Simulation summary

At the PET-MAD-S 1.6 (machine-learned potential) level, GaIn3Se2Te2 (space group C2, #5) (remark: without LO-TO splitting) shows a maximum zone-center phonon frequency (no LO-TO splitting) of 237 1/cm.

According to PET-OMat-S (machine-learned potential), Fe2Co3Pd3 (space group P4mm) (remark: without LO-TO splitting) has a maximum zone-center phonon frequency (no LO-TO splitting) of 242 1/cm.

At the PET-OMat-S (machine-learned potential) level, Pb4S2Te3Zn (space group Cm, #8) (remark: without LO-TO splitting) shows a maximum zone-center phonon frequency (no LO-TO splitting) of 222 1/cm.

At the PW91 level, MgN2Sn (space group R3m, #160) (remark: without LO-TO splitting) shows a maximum zone-center phonon frequency (no LO-TO splitting) of 634 1/cm.

According to GGA-PBE, Al2In (space group I4/mmm, #139) (at 4 GPa) (remark: without LO-TO splitting) has a maximum zone-center phonon frequency (no LO-TO splitting) of 284 1/cm.

At the GGA-PBEsol level, NaLiS2 (space group P63/mmc) (remark: without LO-TO splitting) shows a maximum zone-center phonon frequency (no LO-TO splitting) of 481 1/cm.

According to GFN1-xTB (tight binding), AlGaP2 (space group P-4m2) (-2.25% uniaxial strain along [110]) (remark: without LO-TO splitting) has a maximum zone-center phonon frequency (no LO-TO splitting) of 374 1/cm.

According to GGA-PBE, BaO6SrTi2 (space group P4mm, #99) (remark: without LO-TO splitting) has a maximum zone-center phonon frequency (no LO-TO splitting) of 766 1/cm.

According to SevenNet-0 (machine-learned potential), Ba3Cu3Ge2Si (space group R32, #155) (remark: without LO-TO splitting) has a maximum zone-center phonon frequency (no LO-TO splitting) of 219 1/cm.

According to MACE-MPA-0 (machine-learned potential), HfMoN4W2 (space group P-3m1, #164) (remark: without LO-TO splitting) has a maximum zone-center phonon frequency (no LO-TO splitting) of 577 1/cm.

At the GGA-PBEsol level, alpha-GeTe (-2.4% biaxial strain in the (0001) plane) (remark: without LO-TO splitting) shows a maximum zone-center phonon frequency (no LO-TO splitting) of 133 1/cm. In the lab, unstrained GeTe (rhombohedral ferroelectric, R3m) shows a highest zone-centre phonon of 127 cm⁻¹ (Raman scattering).

At the GGA-PBEsol level, O8Si3Sn (space group Fmm2, #42) (remark: without LO-TO splitting) shows a maximum zone-center phonon frequency (no LO-TO splitting) of 1190 1/cm.

At the GGA-PBEsol level, a 2D slab of NbS4Sn (remark: without LO-TO splitting) shows a maximum zone-center phonon frequency (no LO-TO splitting) of 327 1/cm.

At the MACE-MPA-0 (machine-learned potential) level, Ba2Hf3O9Sr (space group P4/mmm, #123) (remark: without LO-TO splitting) shows a maximum zone-center phonon frequency (no LO-TO splitting) of 785 1/cm.

According to CHGNet 0.3.0 (machine-learned potential), chalcopyrite AgGaSe2 (remark: without LO-TO splitting) has a maximum zone-center phonon frequency (no LO-TO splitting) of 168 1/cm. Experiment gives it a highest zone-centre phonon of 252 cm⁻¹ (by infrared spectroscopy).

At the GGA-PBEsol level, anatase HfO2 (space group I4_1/amd, #141) (remark: doubtful; without LO-TO splitting) shows a maximum zone-center phonon frequency (no LO-TO splitting) of 659 1/cm. In the lab, HfO2 (monoclinic, P21/c) shows a highest zone-centre phonon of 774 cm⁻¹ (highest Raman-active mode, Raman spectroscopy).

According to SevenNet-0 (machine-learned potential), Hf2N2Ti (space group R3m, #160) (remark: without LO-TO splitting) has a maximum zone-center phonon frequency (no LO-TO splitting) of 515 1/cm.

At the PET-OMat-S (machine-learned potential) level, GeN2OSi (space group Cm, #8) (remark: without LO-TO splitting) shows a maximum zone-center phonon frequency (no LO-TO splitting) of 968 1/cm.

According to DFT-LDA, GeSiSn2 (space group P-4m2, #115) (remark: without LO-TO splitting) has a maximum zone-center phonon frequency (no LO-TO splitting) of 347 1/cm.

According to PET-OMat-S (machine-learned potential), GeNbSi3Ti (space group C222, #21) (remark: without LO-TO splitting) has a maximum zone-center phonon frequency (no LO-TO splitting) of 391 1/cm.

At the PET-OMat-S (machine-learned potential) level, α-Sn (space group Fd-3m) (remark: without LO-TO splitting) shows a maximum zone-center phonon frequency (no LO-TO splitting) of 178 1/cm. Measurements on Sn (alpha-Sn, diamond structure, Fd-3m) find a highest zone-centre phonon of 197 cm⁻¹ (film, Raman spectroscopy).

According to PBE+D3(BJ), GaInSSe (space group P-6m2, #187) (-3% uniaxial strain along [1-100], other dimensions held) (remark: without LO-TO splitting) has a maximum zone-center phonon frequency (no LO-TO splitting) of 328 1/cm.

At the MACE-MPA-0 (machine-learned potential) level, NSc3Y (space group Pm-3m, #221) (remark: without LO-TO splitting) shows a maximum zone-center phonon frequency (no LO-TO splitting) of 229 1/cm.

At the DFT-LDA level, AsIn2P (space group P-4m2, #115) (+4.5% uniaxial strain along [001]) (remark: without LO-TO splitting) shows a maximum zone-center phonon frequency (no LO-TO splitting) of 299 1/cm.

According to Tersoff (force field), α-cristobalite O2Si (remark: without LO-TO splitting) has a maximum zone-center phonon frequency (no LO-TO splitting) of 1232 1/cm. In the lab, it shows a highest zone-centre phonon of 1196 cm⁻¹ (powder, infrared spectroscopy).

At the GGA-PBE level, AgLaOS (space group P3m1, #156) (+1.6% biaxial strain in the (0001) plane, other dimensions held) (remark: without LO-TO splitting) shows a maximum zone-center phonon frequency (no LO-TO splitting) of 252 1/cm.

At the AM05 level, Mg2Pb (space group Fm-3m) (on the lattice of Mg2Sn) (remark: without LO-TO splitting) shows a maximum zone-center phonon frequency (no LO-TO splitting) of 240 1/cm.

At the GGA-PBE level, SrLaInO4 (space group I4mm) (remark: without LO-TO splitting) shows a maximum zone-center phonon frequency (no LO-TO splitting) of 687 1/cm.

According to r²SCAN+rVV10, S2Si (space group P2_1/c, #14) (remark: without LO-TO splitting) has a maximum zone-center phonon frequency (no LO-TO splitting) of 603 1/cm. In the lab, S2Si (bulk chain structure of edge-sharing tetrahedra, Ibam) shows a highest zone-centre phonon of 630 cm⁻¹ (Raman).

According to r²SCAN, O6Pb2SnTi (space group Pmm2, #25) (remark: without LO-TO splitting) has a maximum zone-center phonon frequency (no LO-TO splitting) of 723 1/cm.

At the GGA-PBEsol level, CuPt-ordered GaInSb2 (+2% uniaxial strain along [11-20]) (remark: without LO-TO splitting) shows a maximum zone-center phonon frequency (no LO-TO splitting) of 202 1/cm.

At the GGA-PBE level, C2SiZr (space group P3m1, #156) (remark: without LO-TO splitting) shows a maximum zone-center phonon frequency (no LO-TO splitting) of 848 1/cm.